Computed values

Within PW6B95-D3(BJ)//ωB97X-D3(BJ), the gas-phase silylation Ti(N(CH3)2)2Cl2 + SiH4 → Ti(N(CH3)2)(SiH3)Cl2 + HN(CH3)2 (remark: not checked against measurements) is found to have an enthalpy of reaction at 298 K of 111.0 kJ mol⁻¹.
Within LAK with a full core hole on r2SCAN geometries, an O atom (neighbours Ga at 1.85 Å (which has 4 O), In at 2.12 Å (5 O), In at 2.15 Å (5 O); 3.6 Å from the defect) at an O vacancy (charge 0; the missing O was bonded to 3 In and 1 Ga; nearest metals Ga at 1.4 Å, In at 1.9 Å, In at 2.2 Å, In at 2.6 Å and Ga at 3.4 Å) in amorphous InGaZnO<sub>4</sub> (remark: such values missed their lab check; a learned potential made the glass) is found to have a defect-induced shift of the same atom's O K-edge onset of -0.10 eV and an O K-edge NEXAFS centroid shift referenced to the same atom without the defect of 0.32 eV.
Within rev-vdW-DF2, the reaction CH3NH* → CH3N* + H* on Si-terminated ZrSi2(021) (axes c < a < b) is found to have a stretched N-H bond length in the TS geometry (bond breaking) of 1.39 Å, a magnitude of the imaginary vibrational wavenumber at the saddle point, slab kept rigid of 1319 cm-1, a transition-state net Bader charge of the adsorbate of -1.11 e and a ZPE difference between transition state and initial state of -0.19 eV.
A surface Hf atom (bonded to 6 O, and to O of the adsorbate; 1.6 Å below the adsorbate-free surface's top heavy atom; one of 2 alike) beside the adsorbed product of the step O-MoO2Cl* + H2O → O-MoO2(OH)* + HCl (earlier: MoO2Cl2 binds at O-H and loses Cl as HCl) on hydroxyl-covered monoclinic HfO<sub>2</sub>(-111) with OH densities of 2.3 nm⁻² (terminal) and 2.3 nm⁻² (bridging) (coverage = 0.76/nm2) was studied in r2SCAN on r2SCAN+rVV10 geometries (remark: the product may have lower forms), where its atoms-in-molecules (AIM) charge on Hf in the ground state equals 2.68 e, its final-state Bader charge of Hf, including the core-hole charge equals 2.83 e and its initial-state ΔBE(Hf 4f7/2) range across like atoms (max − min) equals 0.06 eV.
the reaction RhCp(CO)2* + H* → Rh(CO)2* + CpH* on Rh(111) was studied in harmonic transition-state theory on RPBE//rev-vdW-DF2 (remark: the path may rise further; only an estimate, as no saddle converged), where its base-10 logarithm of the per-site forward rate constant in s⁻¹ at 200 °C and unit coverages equals 5.4, its base-10 logarithm of the per-site forward rate constant in s⁻¹ at 300 °C and unit coverages equals 6.5, its base-10 logarithm of the per-site forward rate constant in s⁻¹ at 400 °C and unit coverages equals 7.4 and its log10 of the reverse rate constant in s⁻¹ at 300 °C, per site at unit coverages equals 10.8.
Within PBEsol on rescaled r2SCAN geometries (VASP), Bi substituting for Ag at an intrinsic stacking fault (ISF) on (111) in cubic elemental silver (Ag) (Fm-3m) (remark: not checked against measurements) is found to have a ΔE<sub>seg</sub> (site adjacent to the fault plane, nearest position, negative = segregation favored) of -0.079 eV.
the gas-phase abstraction Ir(MeCp)(chd) + CH3 → Ir(cyclo[CH2CHCHCHCHCH])(MeCp) + CH4 (chd: 1,3-cyclohexadiene) was studied in PW6B95-D3(BJ)//ωB97X-D3(BJ) (remark: the same calculation in ωB97M-V missed its lab check on activation energies), where its activation enthalpy at 298 K relative to the separated reactants on the doublet surface equals 24.1 kJ mol⁻¹.
Within LDA, tetragonal (P42/nmc) HfO<sub>2</sub>:Ba with Ba at a cation-site fraction of 3.12% and compensating V_O at an O-site fraction of 1.56% (in-plane cell vectors of the polar phase's (111) plane scaled by 0% biaxial strain, own orientation of lowest energy, one special quasi-random Hf<sub>31</sub>BaO<sub>63</sub> cell) (remark: the same calculation in r2SCAN+rVV10 missed its lab check; the tetragonal cell is distorted, and is tetragonal only on average) is found to have a relative energy (polar Pca2_1 film = 0) of 37.3 meV per formula unit.
wurtzite-type AlN with gallium substituted on 8.33% and lanthanum on 8.33% of the cation sites (single-domain, fully relaxed Al<sub>40</sub>Ga<sub>4</sub>La<sub>4</sub>N<sub>48</sub> supercell, one special quasi-random structure) was studied in r2SCAN+rVV10 (remark: not checked against measurements), where its elastic stiffness coefficient c11 (Voigt notation) equals 334 GPa, its elastic stiffness coefficient c12 (Voigt notation) equals 136 GPa, its elastic stiffness coefficient c13 (Voigt notation) equals 108 GPa, its elastic stiffness coefficient c33 (Voigt notation) equals 334 GPa and its elastic stiffness coefficient c44 (Voigt notation) equals 91 GPa.
Within LAK on r2SCAN geometries, an In atom (bonded to 6 O at 2.09 to 2.27 Å) in amorphous In-Ga-Zn oxide (In:Ga:Zn = 4:1:1) (defect-free, quenched sample 3) (remark: such values missed their lab check, which had only other elements; a learned potential made the glass) is found to have a ¹¹⁵In quadrupolar coupling constant C_Q of 173 MHz.
the gas-phase dissociative ionization e⁻ + ZrBr2 → ZrBr + Br⁺ + 2 e⁻ was studied in B2GP-PLYP-D3(BJ)//ωB97X-D3(BJ) (remark: not checked against measurements; a ground state's spin is unsure), where its thermodynamic energy threshold E<sub>thr</sub> at 0 K equals 16.48 eV.
a single gas-phase pair of neutral Ne and Zn atoms (lowest state found, referenced to the free atoms) was studied in scalar-relativistic MP2 (remark: not checked against measurements), where its energy relative to the separated atoms at R = 2.8 Å equals 0.088 eV and its energy relative to the separated atoms at R = 3 Å equals 0.042 eV.
SiCl<sub>4</sub> on the mixed cobalt/silicon-terminated CoSi<sub>2</sub> (110) surface was studied in r2SCAN+rVV10//rev-vdW-DF2 (remark: the same calculation in rev-vdW-DF2 missed its lab check on binding energies), where its free energy of adsorption with harmonic vibrational contributions at 200 °C and 10 Pa equals 0.66 eV, its free energy of adsorption with harmonic vibrational contributions at 300 °C and 10 Pa equals 0.89 eV and its free energy of adsorption with harmonic vibrational contributions at 400 °C and 10 Pa equals 1.12 eV.
When TiSi2 (Fddd) is measured, a = 4.8, b = 8.27, c = 8.55 Å (quoted from Rosenkranz and Frommeyer, on the paper's own axes). Within RPBE, C54-titanium disilicide (a < b < c) is found to have a cell length a of 4.8357 Å, a b-axis lattice constant of 8.3207 Å and a unit cell dimension c of 8.6121 Å.
Within rev-vdW-DF2//r2SCAN+rVV10, MoO2Cl2 adsorbed on a full inhibitor layer of 3-hexyne (bound by hexyne + H* → C6H11*; 2.7 per nm²) on amorphous MoO3 with 4.1 OH per nm² (a model of molybdenum's native oxide) (1.46 nm² cell) (remark: not checked against measurements; one patch of a glass that a learned potential made) is found to have a molecular adsorption energy (negative if bound) of -0.57 eV.
The reaction [C6H4N3]* + Hf(NMe2)4 → NMe2* + [C6H4N3]Hf(NMe2)3 (Hf(NMe2)4 = tetrakis(dimethylamido)hafnium) at a full inhibitor layer of benzotriazole (bound by benzotriazole + OH* → C6H4N3* + H2O; 2.1 per nm²), less one molecule per cell, on OH-terminated amorphous SiO<sub>2</sub> (4.1 OH nm⁻²) (1.45 nm² supercell) was studied in optB88-vdW//r2SCAN+rVV10 (remark: not checked against measurements; one patch of a glass that a learned potential made; the reference layer relaxed to a lower form; the slab has a lower form), where its final-state energy with products adsorbed, relative to reactants at infinite separation equals -1.92 eV and its ΔE, separated reactants → separated products equals -0.21 eV.
N on O's site in amorphous In-Ga-Zn oxide (In:Ga:Zn = 2:1:2) (charge -1, as a nitride ion, with N bonded to Ga at 1.88 Å, In at 2.16 Å, In at 2.18 Å, In at 2.21 Å) was studied in r²SCAN (remark: a learned potential made the glass), where its highest harmonic wavenumber of the defect with the host atoms frozen equals 646 cm-1 and its QTAIM charge of that N atom equals -1.53 e.
An O atom (bonded to 1 In and 3 Zn; 2.83 Å from the defect) at interstitial H (charge +1; as a hydroxyl; nearest metals Zn at 2.4 Å, Zn at 2.4 Å, Zn at 2.4 Å, Zn at 2.5 Å and Zn at 2.5 Å) in amorphous In-Zn oxide (In:Zn = 1:5) was studied in LAK on r2SCAN geometries (remark: such values missed their lab check; a learned potential made the glass; the sign means little, as η is near 1), where its oxygen-17 quadrupolar coupling C_Q equals 2.21 MHz.
Within CCSD(T)//ωB97X-D3(BJ), the reaction SrF(g) → Sr(g) + F(g) (remark: not checked against measurements) is found to have a bond dissociation energy (BDE) at 0 K of 5.45 eV.
Within PBEsol, (Ba, Ta) co-doped anatase TiO<sub>2</sub> (1 Ba_Ti + 2 Ta_Ti in 8 f.u.) (most stable of the configurations tested, unstressed, P2 space group) (remark: not checked against measurements) is found to have a lowest optical phonon frequency at q = 0 (24-atom cell, no non-analytic correction) of 51 cm-1 and a maximum optical phonon frequency at Γ (24-atom cell, LO–TO splitting neglected) of 920 cm-1.
Within r2SCAN-D4//ωB97X-D3(BJ), the product complex of the gas-phase ligand exchange Al(N(CH3)2)3 + Al(CH3)3 → Al(N(CH3)2)2(CH3) + Al(N(CH3)2)(CH3)2 (singlet state) (remark: not checked against measurements) is found to have a relative enthalpy ΔH at 298 K (isolated reactants taken as zero) of -240.8 kJ mol⁻¹.
Br⁻ formation from gaseous RuBr<sub>3</sub> by electron-induced ion-pair dissociation, leaving RuBr<sub>2</sub>⁺ was studied in CCSD(T)//ωB97X-D3(BJ) (remark: not checked against measurements; a ground state's spin is unsure), where its thermodynamic energy threshold E<sub>thr</sub> at 0 K equals 8.03 eV.
The etch step (*Ge)3GeF + HF(g) + H2O(g) → (*Ge)2GeF2 + *GeH + H2O(g) (HF breaking the Ge-Ge back bond, with H2O as the proton's relay) on Ge(111) surface with each topmost Ge atom bonded to one H atom (1.25 nm² surface cell) was studied in transition-state theory on r2SCAN+rVV10 (remark: this method missed its lab check on barriers), where its log10 of the elementary-step rate constant in s⁻¹ from the adsorbed state at T = 25 °C equals -23.6, its log10 of the elementary-step rate constant in s⁻¹ from the adsorbed state at T = 250 °C equals -8.7 and its log10 of the elementary-step rate constant in s⁻¹ from the adsorbed state at T = 600 °C equals -0.7.
Within HSE06, a vacancy–F defect pair (V<sub>Si</sub>–F<sub>i</sub>) in elemental silicon (Si) (ground-state structure at each charge state q) (remark: it may have changed its form) is found to have an ε(+1/0) − E<sub>VBM</sub> at ΔV/V = +1.5% (hydrostatic) of 0.430 eV, an E<sub>v</sub>-referenced +1/0 charge-state transition energy at -2% biaxial strain in the (001) plane, most favourable orientation of 0.282 eV, a (+1/0) charge transition level above the VBM at -1% strain under uniaxial stress along [110], most favorable defect orientation of 0.237 eV and a (+1/0) charge transition level above the VBM at +1% strain under uniaxial stress along [110], most favorable defect orientation of 0.346 eV.